Calculated properties

La3Mg4Si4 in Immm, (100) surface by r2SCAN => E$_{vac}$ − E$_F$ 3.42 eV
ZrMgN$_2$ in I4$_1$/amd by rev-vdW-DF2 => cell volume per atom 11.4 A^3/atom
ZnSc$_4$ in I4/mmm, (105) face by PBEsol => E$_{vac}$ − E$_F$ 3.69 eV
antifluorite Mg$_2$Ge in Fm$\bar{3}$m by HSE06 => lattice thermal conductivity along the a axis at 300 K from the Boltzmann transport equation with HSE06 9.49 W/mK, lattice thermal conductivity along the b axis at 300 K from the Boltzmann transport equation with HSE06 9.49 W/mK, component of the lattice thermal conductivity tensor along c at 300 K (DFT-HSE06, BTE) 9.49 W/mK, Λ at κ$_{cum}$/κ$_L$ = 0.5 (HSE06 phonon BTE, 300 K) 14.4 nm, average lattice thermal conductivity without isotope scattering at 300 K from the Boltzmann transport equation using HSE06 10.08 W/mK, proportion of heat-carrying phonon scattering due to 4-phonon interactions at 300 K (Peierls-Boltzmann equation, HSE06 hybrid functional) 7.4 % [experimental value: thermal conductivity 0.1 W/(cm K) (298 K, modulated Angström method), thermal conductivity 9.3 W/(m K) (300 K)]
Fe$_2$GeO$_5$ in P$\bar{1}$ by r²SCAN+U => ρ$_{calc}$ 4.95 g/cm^3, signed distance to the hull of all other phases (positive above) 28 meV atom⁻¹
Mg3Ni2Ga in Fd-3m, double counting: fixed, bands: pbesol, kelvin: 600 by PBEsol+DMFT at 600 K with a fixed double counting (remark: with mostly assumed scattering) => S²σ (paramagnetic, DMFT, T = 600 K) 30.6 μW/(cm K²), electronic contribution to the thermal conductivity of the paramagnetic phase at 600 K (DMFT) 41.5 W/mK
ZnCa$_3$O in Cmcm, (110) face by r2SCAN => specific surface energy 0.53 J/m2
ThSr$_3$Se$_7$ in Imm2 by AMSET without the carriers' screening of phonons (r²SCAN's bands fitted to HSE06's, with spin-orbit coupling) => polar optical phonon (POP) fraction of intrinsic hole scattering at 600 K 97 %, best-to-worst-axis S²σ ratio at 600 K from AMSET, at the hole concentration that maximises the best-axis S²σ 15.9, maximum p-type power factor along the best axis at 600 K from AMSET 4.3 μW/(cm K²), p-type conductivity at p = 10¹⁹ cm⁻³ and 600 K (AMSET) 3 S/cm, hole mobility at p = 10¹⁹ cm⁻³ and 600 K (AMSET) 2 cm2/V·s